First-principles data

| compound | space group | system | theory | refractive index at 589 nm with excitons | experiment |
|---|---|---|---|---|---|
| Ba3HfZr2O9 | P-3m1 | - | G0W0+BSE | 2.198 | - |
| lanthanum scandium oxide | P2₁/m, No. 11 | - | G0W0+BSE | 2.067 | LaScO3 (Pnma): refractive index 2.15 (film, ellipsometry at 400 nm) |
| HfSnO4 | Cmmm | -1.5% biaxial strain in the (001) plane | HSE06+BSE | 2.069 | - |
| ScLuLa₂O₆ | P2₁/c, No. 14 | - | HSE06+BSE | 2.121 | - |
| 3C-carborundum | F4̄3m, No. 216 | +0.5% biaxial strain in the (110) plane | HSE06+BSE | 2.753 | unstrained SiC (3C (β), F-43m): refractive index 2.63 (at 671 nm, approximate) |
| zinc blende beryllium selenide | - | -1.6% biaxial strain in the (110) plane | HSE06+BSE | 2.638 | - |
| GaSrH₅ | F4̄3m, No. 216 | - | HSE06+BSE | 2.492 | - |
| Y2LuAlO6 | R-3 | +1% biaxial strain in the (10-10) plane | HSE06+BSE | 2.080 | - |
| AlScN₂ | Pmc2₁, No. 26 | +1.5% uniaxial strain along [010] | HSE06+BSE | 2.522 | - |
| AlB3N4 | P-43m | -0.5% uniaxial strain along [110] | HSE06+BSE | 2.196 | - |
| zinc blende boron nitride | - | - | HSE06+BSE | 2.252 | refractive index 2.12 (cubic) |
| K₂RbI₃ | P3̄m1, No. 164 | - | G0W0+BSE | 1.732 | - |
| Be₂SSe | P4̄m2, No. 115 | -0.8% uniaxial strain along [110] | HSE06+BSE | 2.557 | - |
| titanite-type CaSi2O5 | C2/c | - | HSE06+BSE | 1.823 | - |
| aluminium nitride | Fm3̄m, No. 225 | +2.4% biaxial strain in the (001) plane | HSE06+BSE | 2.392 | unstrained AlN (P63mc): refractive index 2.154 (at 589 nm) |
| K2Al2SeS3 | P1 | - | HSE06+BSE | 2.046 | - |
| GaIn₂F₅ | I4mm, No. 107 | +2% uniaxial strain along [110] | G0W0+BSE | 1.893 | - |
| Zn₃MgS₄ | P4̄m2, No. 115 | - | G0W0+BSE | 2.352 | - |
| Al₂InN₃ | P3̄m1, No. 164 | at 6 GPa | HSE06+BSE | 2.476 | - |
| SbAlO₃ | R3m, No. 160 | - | HSE06+BSE | 2.405 | - |
| zinc orthosilicate | I4̄2m, No. 121 | - | HSE06+BSE | 1.822 | Zn2SiO4 (willemite, R-3): refractive index 1.691 (at 589 nm) |
| Ba2BiTaO6 | C2/m | +1% uniaxial strain along [001] | HSE06+BSE | 2.460 | - |
| post-perovskite magnesium metagermanate | - | - | HSE06+BSE | 1.979 | MgGeO3 (phase not stated): refractive index 1.755 (at 589 nm, middle principal value) |
| LiNbO3-type zinc metagermanate | R3c, No. 161 | - | HSE06+BSE | 2.077 | - |
| Ga₂RbCsO₄ | I4̄, No. 82 | - | HSE06+BSE | 1.869 | - |
| InSc₂N₃ | P3̄m1, No. 164 | +1% uniaxial strain along [0001] | G0W0+BSE | 3.134 | - |
| baria | P6₃/mmc, No. 194 | - | HSE06+BSE | 2.086 | BaO (Fm-3m): refractive index 1.98 (at 589 nm, made by fusion) |
| ZnMgO₂ | R3m, No. 160 | +3.6% biaxial strain in the (10-10) plane, other dimensions held | G0W0+BSE | 2.025 | - |
| Ga₂AlN₃ | Imm2, No. 44 | - | G0W0+BSE | 2.291 | - |
| HfZn₂O₄ | C2/m, No. 12 | - | HSE06+BSE | 2.049 | - |
| MgO | P42/mnm | -1.5% uniaxial strain along [110] | HSE06+BSE | 1.817 | unstrained MgO (Fm-3m): refractive index 1.74 (mean index) |
| Ge₃O₄ | P2₁/c, No. 14 | - | HSE06+BSE | 2.549 | - |